Calculated properties

4H-carborundum (space group P6_3mc), (0001) in-plane biaxial strain of -1.2% / HSE06@PBE / theoretical minimum direct energy gap: 4.377 eV [measured: unstrained SiC (cubic, F-43m): smallest direct gap = 6.0 eV (300 K)]
diamond (carbon), -1.5% axial strain in the [110] direction / r2SCAN+D3(BJ) / energy difference ΔE with respect to the unstrained lattice: 4.896 meV atom⁻¹ / uniaxial stress (+ tensile, − compressive): -18.92 GPa
cesium bismuth double molybdate (space group P-3m1), using the CsInMo2O8 cell parameters / r2SCAN / electron effective mass: 1.33 m0
ScV2N2I (space group P-6m2) / AM05 / density of states N(E) averaged over approximately EF ± 0.2 eV: 0.701 states/eV per atom
SnGe2SiO8 (space group Cmmm), -1.5% axial strain in the [100] direction / MACE-MPA-0 (machine-learned potential) / energy difference ΔE with respect to the unstrained lattice: 2.804 meV atom⁻¹ / uniaxial stress (+ tensile, − compressive): -6.122 GPa
VZn3 (space group Pm-3m), (001) in-plane biaxial strain of -4.5%, no out-of-plane cell relaxation / LDA / theoretical bandgap energy: 0.00 eV
Ca2TiPbO6 (space group P4/mmm) / PBE / mean atomic volume: 13.7 Å^3/atom
Fe3Sn (space group Pm-3m) / LDA / magnetic moment per atom: 1.71 μB/atom [measured: Fe3Sn (P63/mmc): net moment = 1.7 μB/atom (at 2 K, by SQUID magnetometry, on a single crystal)]